crystal; symmetry; case; theory; volume [Å³/atom]; measured
cubic Dy₂O₃; -; -; PBE0; 15; volume 15.01 Å³/atom (diffraction)
HfAu3; Pmmn; -; MS2; 17; -
Tl₂CeP₂S₇; P2₁/c, no. 14; -; r²SCAN+D4; 26; volume 25.06 Å³/atom (175 K, diffraction)
NaCl-type TmTe; -; 4f electrons not frozen in the core; r²SCAN0; 33; volume 27.57 Å³/atom (diffraction)
CsCl-type TlI; Pm-3m; -; HSEsol; 36; volume 36.99 Å³/atom (diffraction)
kesterite-type Cu₂ZnGeS₄; -; -; HSEsol; 18; -
L21 Fe₂VSn; -; -; BEEF-vdW; 14; volume 13.23 Å³/atom (diffraction)
β-KBH₄; -; -; MS2; 12; volume 12.01 Å³/atom (diffraction)
beta-MnS; -; -; optB86b-vdW; 20; volume 21.95 Å³/atom (diffraction)
TlBiS2; R-3m; -; revTPSS; 27; volume 26.59 Å³/atom (295 K, diffraction)
zinc-blende MgS; -; -; BEEF-vdW; 23; MgS (Fm-3m): volume 17.61 Å³/atom (diffraction)
Ba(IO₃)₂·H₂O; C2/c, no. 15; -; revPBE+D3; 15; volume 14.91 Å³/atom (diffraction)
Heusler Ni₂NbAl; -; -; B3LYP; 14; -
HgCl₂; Pnma, no. 62; -; r²SCAN+rVV10; 26; volume 27.37 Å³/atom (diffraction)
vysotskite (PdS); P42/m; -; MACE-MPA-0 (a learned potential that was trained on PBE), at its own relaxed structure and not DFT's; 18; volume 17.08 Å³/atom (diffraction)
RbCuZrS₃; Cmcm, no. 63; -; r²SCAN+rVV10; 22; -